DFT results

At the PBE level, SiSn in P3m1 shows an a-axis lattice constant of 4.257 Å, a c-axis length of 10.66 Å, a density ρ of 4.372 g/cm^3 and a mean nearest-neighbour (NN) spacing of 2.587 Å.

According to PBE, NbW₃C₄ in Imm2, orthorhombic ((100) in-plane biaxial strain of -1.5%) has an a-axis lattice constant of 2.979 Å, a b-axis length of 11.26 Å, a c-axis length of 5.045 Å, a density ρ of 13.59 g/cm^3, a mean nearest-neighbour (NN) spacing of 2.184 Å and a shortest C–neighbor distance in the first coordination shell of 2.162 Å.

At the PBE level, a 2D slab of TaSnSe₄ shows an a-axis lattice constant of 3.683 Å, a b-axis length of 6.828 Å, a mean nearest-neighbour (NN) spacing of 2.633 Å and a thickness between the outermost atoms of 3.132 Å.

At the r2SCAN level, Ba2YPaO6 in Fm-3m (at 2.5 GPa) shows an a-axis lattice constant of 8.744 Å, a density ρ of 6.862 g/cm^3, a mean nearest-neighbour (NN) spacing of 2.350 Å, a shortest Y–neighbor distance in the first coordination shell of 2.215 Å, a longest Y–X distance (X = first-shell neighbor) of 2.215 Å and a change in cell volume of -1.860 %. Experiment gives Ba2YPaO6 (Fm-3m) at ambient pressure a = 8.718 Å (X-ray powder camera).

According to PBE, PdNi₃Ge₄ in Pm, monoclinic has an a-axis lattice constant of 5.504 Å, a b-axis length of 3.519 Å, a c-axis length of 5.980 Å, a density ρ of 8.215 g/cm^3, a mean nearest-neighbour (NN) spacing of 2.396 Å and a lattice angle β of the conventional cell of 90.23 degrees.

At the r2SCAN level, PtCo₃Ge₂Si₂ in Pm, monoclinic (uniaxial strain ε = -1% along [001]) shows an a-axis lattice constant of 5.297 Å, a b-axis length of 3.291 Å, a c-axis length of 5.964 Å, a density ρ of 9.158 g/cm^3, a mean nearest-neighbour (NN) spacing of 2.317 Å and a shortest Co–neighbor distance in the first coordination shell of 2.227 Å.

At the PBEsol level, CsSnI₂Br perovskite in P4/mmm, tetragonal shows an a-axis lattice constant of 6.180 Å, a c-axis length of 5.752 Å, a density ρ of 4.424 g/cm^3, a mean nearest-neighbour (NN) spacing of 3.231 Å, a shortest Br–neighbor distance in the first coordination shell of 2.876 Å and a longest Br–X distance (X = first-shell neighbor) of 2.876 Å.

At the PBEsol level, Ba₂ZrPbO₆ in P4/mmm, tetragonal (uniaxial strain ε = +1% along [001]) shows an a-axis lattice constant of 4.223 Å, a c-axis length of 8.504 Å, a density ρ of 7.326 g/cm^3, a mean nearest-neighbour (NN) spacing of 2.274 Å, a shortest Zr–neighbor distance in the first coordination shell of 2.073 Å and a longest Zr–X distance (X = first-shell neighbor) of 2.111 Å.

According to r2SCAN, ordered Mg₀.₃₇₅Cd₀.₃₇₅Zn₀.₂₅O in Pmm2, orthorhombic ((001) in-plane biaxial strain of +1.5%) has an a-axis lattice constant of 3.150 Å, a b-axis length of 9.013 Å, a c-axis length of 6.272 Å, a density ρ of 6.237 g/cm^3, a mean nearest-neighbour (NN) spacing of 2.141 Å and a shortest Mg–neighbor distance in the first coordination shell of 2.089 Å.

At the PBE level, Ge5SiN8 in R-3m (+1.5% biaxial strain in the (11-20) plane) shows an a-axis lattice constant of 5.884 Å, a c-axis length of 14.46 Å, a density ρ of 5.840 g/cm^3, a mean nearest-neighbour (NN) spacing of 1.947 Å, a shortest Si–neighbor distance in the first coordination shell of 1.947 Å and a longest Si–X distance (X = first-shell neighbor) of 1.958 Å.

At the PBEsol level, vacancy-ordered double perovskite rubidium hexabromostannate(IV) (at a pressure of 2 GPa) shows an a-axis lattice constant of 10.26 Å, a density ρ of 4.732 g/cm^3, a mean nearest-neighbour (NN) spacing of 2.824 Å, a shortest Sn–neighbor distance in the first coordination shell of 2.594 Å, a longest Sn–X distance (X = first-shell neighbor) of 2.594 Å and a change in cell volume of -9.958 %. Measurements on Rb2SnBr6 (J1_1 (K2PtCl6 type), Fm-3m) at ambient pressure find a = 10.6 Å (diffraction).

At the PBE level, MgZn₂O₃ in Cm, monoclinic (Cm ordering, 39% unlike pairs) shows an a-axis lattice constant of 10.85 Å, a b-axis length of 3.276 Å, a c-axis length of 9.195 Å, a density ρ of 4.563 g/cm^3, a mean nearest-neighbour (NN) spacing of 1.993 Å and a lattice angle β of the conventional cell of 115.2 degrees.

According to r2SCAN, Sn₂Si₅Ge₇ in Imm2, orthorhombic (Imm2 ordering, 29% unlike pairs) has an a-axis lattice constant of 4.034 Å, a b-axis length of 28.34 Å, a c-axis length of 5.688 Å, a density ρ of 4.527 g/cm^3 and a mean nearest-neighbour (NN) spacing of 2.426 Å.

At the rev-vdW-DF2 level, WMoSeTe3 in P3m1 shows an a-axis lattice constant of 3.487 Å, a c-axis length of 13.83 Å, a density ρ of 8.453 g/cm^3, a mean nearest-neighbour (NN) spacing of 2.680 Å, a shortest Mo–neighbor distance in the first coordination shell of 2.569 Å and a longest Mo–X distance (X = first-shell neighbor) of 2.738 Å.

According to r2SCAN+D3(BJ), zirconium(IV) iodide in P2/c, monoclinic (at a pressure of 6 GPa) has an a-axis lattice constant of 6.704 Å, a b-axis length of 7.746 Å, a c-axis length of 6.669 Å, a density ρ of 6.077 g/cm^3, a mean nearest-neighbour (NN) spacing of 2.737 Å and an I-site bond distance averaged over the first neighbor shell of 2.813 Å. As measured, ZrI4 (α, orthorhombic) at ambient pressure has a density of 4.85 g/cm³.

According to r2SCAN+D3(BJ), W2Mo2S7Se in Pm (-0.8% biaxial strain in the (001) plane) has an a-axis lattice constant of 5.472 Å, a b-axis length of 3.160 Å, a c-axis length of 12.50 Å, a density ρ of 6.629 g/cm^3, a mean nearest-neighbour (NN) spacing of 2.405 Å and a shortest S–neighbor distance in the first coordination shell of 2.390 Å.